1. cubic RbCd2 intermetallic (Fd-3m, cubic): r2SCAN volume per atom 32.1 Å³ per atom
2. tetragonal Ba2SrHg2 intermetallic (P4/mbm, tetragonal): r2SCAN volume per atom 40.5 Å³ per atom
3. monoclinic Si7PH7 (Pm, monoclinic): r2SCAN+rVV10 volume per atom 16.4 Å³ per atom
4. orthorhombic nickel tin selenide NiSnSe (Pca21, orthorhombic): r2SCAN+rVV10 volume per atom 18.3 Å³ per atom
5. NaCeBr5 (I-4): r2SCAN+rVV10 volume per atom 34.5 Å³ per atom
6. tetragonal SrCo2SiP (I4mm, tetragonal): r2SCAN+rVV10 volume per atom 16.2 Å³ per atom
7. tetragonal cesium scandium palladium telluride CsScPd5Te2 (P4/mmm, tetragonal): r2SCAN+rVV10 volume per atom 22.5 Å³ per atom
8. monoclinic dithallium tritelluride (Tl2Te3) (C2/c, monoclinic): r2SCAN+rVV10 volume per atom 33.4 Å³ per atom; vs experimental value: Tl2Te3 (Cc): volume 32.91 Å³/atom (diffraction)